compound  space group  case  theory  result  observed
Pb2BiNbO6  Amm2, no. 38  +2% uniaxial deformation along [001]  HSE06@PBE  calculated bandgap 2.9 eV  -
MgZnO2  R3m  +0.8% biaxial strain in the (0001) plane  HSE06@PBE  calculated lowest direct bandgap 3.437 eV  MgZnO2 (alloy, P63mc): band gap = 4.5 eV (film)